Formula & Symmetry & System & Method & Remark & Result & lab value \\
\hline
MnS & R-3m, No. 166 & - & PET-OMat-S (machine-learned potential) & - & highest Gamma-point phonon wavenumber of the calculated cell 283.0 cm⁻¹ & - \\
ordered Cd0.8Hg0.2Te & Cm, No. 8 & - & MACE-MPA-0+D3(BJ) (machine-learned potential) & - & bulk modulus 39 GPa & - \\
ordered Sc0.5Al0.25Ga0.25N & P-1, No. 2 & P-1 chemical order, 80% hetero-pairs & PBE & - & aggregate compressional wave velocity V_P 8.831 km/s; S-wave velocity of the polycrystalline material 5.225 km/s; Debye characteristic temperature from elastic data 788.7 K & - \\
Au10InBi & C2, No. 5 & -1.5% equibiaxial strain in (100), other strain components zero & PBE & - & theoretical band gap E_g 0.00 eV & - \\
Sr2CuO3 & Immm & - & PBEsol & - & volume 14.2 Å³ per atom & volume = 14.54 Å³/atom (diffraction) \\
Ag2BiSn & P-6m2, No. 187 & - & PET-MAD-S 1.6 (machine-learned potential) & - & volume 23.6 Å³ per atom & - \\
ordered Mg0.5Zn0.5GeO3 & C2/c, No. 15 & - & PBEsol & - & electron effective mass m* 0.31 m₀ & - \\
ordered In0.5Ga1.5O3 & R3, No. 146 & - & PBE & - & volume 10.8 Å³ per atom & - \\
CuBiSbCl & P3m1 & - & HSEsol & - & theoretical band gap E_g 0.93 eV & - \\
NiAs-type BaO & - & uniaxial [1-100] strain of -1.6% & PBEsol & doubtful & electron effective mass m* 0.53 m₀ & unstrained BaO (phase not stated): electron mass = 0.59 m_e (600 K, Hall mobility) \\
ordered In0.5GaAl0.5S3 & Cm, No. 8 & - & PBE+D3 & - & volume 20.3 Å³ per atom & - \\
In3PAsSb & Cm, No. 8 & +1.2% isotropic strain within the (100) plane & PBE & - & strain energy 2.613 meV per atom; mean biaxial stress (tension positive) 1.102 GPa & - \\
Na2PdC2 & P-3m1, No. 164 & at 5 GPa & SevenNet-0 (machine-learned potential) & - & volume 16.3 Å³ per atom & - \\
PbSbAsO6 & P312 & +2% biaxial strain in the (0001) plane, other dimensions held & PET-MAD-S 1.6 (machine-learned potential) & - & strain energy 12.04 meV per atom; mean biaxial stress (tension positive) 6.713 GPa & - \\
TaVS5 & I4mm, No. 107 & - & PET-OMat-S (machine-learned potential) & - & volume 32.2 Å³ per atom & - \\
CuPt-ordered In2PAs & R3m & -1% uniaxial strain along [0001] & PBE & - & volume 27.7 Å³ per atom & - \\
CdMnTe2 & Cm, No. 8 & - & vdW-DF2 & - & electron effective mass m* 0.13 m₀ & - \\
NaV2O5 & Pmmn, No. 59 & at 3 GPa & PET-OMat-S (machine-learned potential) & - & volume 12.1 Å³ per atom & NaV2O5 (Pmmn) at ambient pressure: volume = 12.12 Å³/atom (diffraction) \\
ordered ZnS0.5Se0.25Te0.25 & P3m1, No. 156 & P3m1 chemical order, 30% hetero-pairs & PBEsol & doubtful: it includes the strain energy of another functional's geometry & total energy with respect to the P3m1 configuration with 20% unlike-atom pairs 0.345 meV per atom & - \\
AuAg3Sn4 & P2/m, No. 10 & - & SevenNet-l3i5 (machine-learned potential) & - & bulk modulus 60 GPa & - \\
CaZn2Cu3 & Cmmm & +1.5% uniaxial strain along [100] & r²SCAN & - & volume 15.8 Å³ per atom & - \\
ZrSi3C2Ge2 & Pm & - & r²SCAN & - & mean Zr-site bond distance (CN = 3) 2.239 Å & - \\
Sc3Al2GaN6 & Pmm2, No. 25 & in the Sc3Al2InN6 lattice & PBEsol & - & hole conductivity effective mass (directional harmonic mean) 0.436 m₀ & - \\
InAl2As3 & I-4m2, No. 119 & in the InAl2Sb3 lattice & PBEsol & - & theoretical band gap E_g 0.00 eV & - \\
RuRh & R-3m, No. 166 & -0.75% isotropic strain within the (11-20) plane & r²SCAN & - & cell parameter along the c axis 13.12 Å; density 12.53 g/cm^3; mean nearest-neighbour distance 2.663 Å; shortest Ru–neighbor distance in the first coordination shell 2.663 Å; longest center-to-vertex distance in the Ru coordination polyhedron 2.687 Å; strain component in the direction normal to (11-20) 0.432 % & - \\
ordered KCl0.75Br0.25 & R-3m, No. 166 & +2% isotropic strain within the (0001) plane & PBEsol & - & theoretical band gap E_g 4.56 eV & - \\
ordered SrZr0.5Ti0.5O3 & Fm-3m, No. 225 & - & PBEsol & - & volume 12.9 Å³ per atom & - \\
HfVO4 & Pc, No. 7 & - & RPBE & doubtful: it includes the strain energy of another functional's geometry & enthalpy of formation -2.89 eV/atom & - \\
MgZnO2 & P-4m2 & +2.4% biaxial strain in the (001) plane & PBEsol & - & electron effective mass m* 0.26 m₀ & - \\
InGaO3 & R32 & +2.4% biaxial strain in the (0001) plane, other dimensions held & RPBE & doubtful & hole conductivity effective mass (directional harmonic mean) 1.739 m₀ & - \\
WPt & R-3m & - & PBEsol & - & volume 15.2 Å³ per atom & - \\
NbTi3O8 & C2/m & +1.2% biaxial strain in the (100) plane & PBEsol & - & volume 10.8 Å³ per atom & - \\